First-principles data

LDA gives LaCuAl<sub>5</sub> in #123 an E<sub>form</sub> of -0.24 eV atom⁻¹.
LDA predicts that NaIBr<sub>2</sub> in #166 (remark: without LO-TO splitting) has a top zone-centre optical mode of 176 cm^-1.
PBEsol predicts that NbVPt2 in P4/mmm has a lowest optical-branch frequency at the BZ center (negative for an imaginary mode) of 87.54 cm^-1.
r2SCAN predicts that fergusonite lutetium tantalate in #15 (remark: without LO-TO splitting) has a top zone-centre optical mode of 824 cm^-1.
HSE06 predicts that Rb<sub>2</sub>FCl in #166 has a calculated smallest direct gap of 6.215 eV.
revTPSS predicts that VTa in #129 has a volume of 15.5 Å^3/atom.
GFN1-xTB (tight binding) predicts that GeSi3 in I-42d has a lowest optical-branch frequency at the BZ center (negative for an imaginary mode) of 94.13 cm^-1.
HSE06 gives Y<sub>2</sub>Zr<sub>2</sub>GeSi in #99 a density of electronic states g(E) within roughly 0.2 eV on either side of the Fermi level of 0.526 states/eV per atom.
HSE06 gives CdPbF<sub>6</sub> in #148 (remark: doubtful: it relaxed to a cell whose proportions differ from the given one's by over 8%) a lowest optical-branch frequency at the BZ center (negative for an imaginary mode) of 69.84 cm^-1.
PBEsol gives Si<sub>2</sub>GeSn in #156 (-3% biaxial strain in the (10-10) plane) a unit-cell parameter c of 6.542 Å, a crystallographic density D<sub>x</sub> of 4.479 g/cm³, a ⟨d<sub>NN</sub>⟩ of 2.412 Å, a shortest Ge–neighbor distance in the first coordination shell of 2.358 Å, a longest Ge–neighbour distance in the first coordination sphere of 2.539 Å and a lattice strain Δd/d<sub>0</sub> of the (10-10) planes of 2.068 %.
OFR2 predicts that Mg<sub>5</sub>CdPt<sub>4</sub>Au<sub>2</sub> in #139 has a volume of 16.1 Å^3/atom.
PET-OMat-S (machine-learned potential) predicts that CdAlPSe in R3m has a lowest optical-branch frequency at the BZ center (negative for an imaginary mode) of 63.23 cm^-1.
optB88-vdW predicts that VPt3 in Pm-3m (remark: without LO-TO splitting) has a top zone-centre optical mode of 176 cm^-1.
PBEsol predicts that ZnPbF6 in R-3 has a volume of 14.3 Å^3/atom. In experiments on it, the volume is 13.86 Å³/atom (diffraction).
HSE06 gives VTi<sub>2</sub>W<sub>3</sub> in #123 (remark: without LO-TO splitting) a top zone-centre optical mode of 266 cm^-1.
M11 gives MgZnO<sub>2</sub> in #59 (at 4 GPa) a calculated smallest direct gap of 11.46 eV. Measurements on MgZnO2 (alloy, P63mc) find a band gap of 4.5 eV (film).
HSE06 gives Pd6In3Hf2Ga in Cmmm a volume of 17.4 Å^3/atom.
PET-MAD-S 1.6 (machine-learned potential) gives La<sub>2</sub>Sc<sub>2</sub>Ge<sub>2</sub>N in #139 a VRH shear modulus G of 41.75 GPa, a VRH Young's modulus of 102.6 GPa, a C11 of 141.2 GPa, a C12 of 49.64 GPa, a C13 of 29.16 GPa and a C33 of 89.75 GPa.
HSE06 gives SrMg<sub>6</sub>In<sub>2</sub> in #123 a volume of 26.1 Å^3/atom.
WC predicts that wurtzite SiGe in P63mc (at 1 GPa) has a volume of 21.2 Å^3/atom.
PBEsol gives La<sub>3</sub>SnC in #44 (on the lattice of La3SnO) a density of electronic states g(E) within roughly 0.2 eV on either side of the Fermi level of 0.802 states/eV per atom, an orientationally averaged unscreened plasma frequency of 2.603 eV and a ⟨ρλ⟩ (orientational average) of 21.04 10⁻¹⁶ Ω m².
r2SCAN predicts that CoPdNi<sub>4</sub> in #10 has a net magnetization of 0.90 Bohr magnetons per atom.
r²SCAN+SOC gives Ta<sub>2</sub>Li in #11 a density of electronic states g(E) within roughly 0.2 eV on either side of the Fermi level of 1.037 states/eV per atom.
HSE06 gives triclinic CaGe<sub>2</sub>O<sub>5</sub> (+1% biaxial strain in the (100) plane) a lattice parameter a of 5.435 Å, a length of lattice vector b of 5.575 Å, a unit-cell parameter c of 6.974 Å, a crystallographic density D<sub>x</sub> of 4.752 g/cm³, a ⟨d<sub>NN</sub>⟩ of 1.841 Å and a shortest Ge–neighbor distance in the first coordination shell of 1.751 Å. Experiment gives CaGe2O5 (P-1) c = 6.862 Å (powder X-ray diffraction, on the paper's own axes). Experiment gives unstrained CaGe2O5 (phase not stated) a density of 4.86 g/cm³.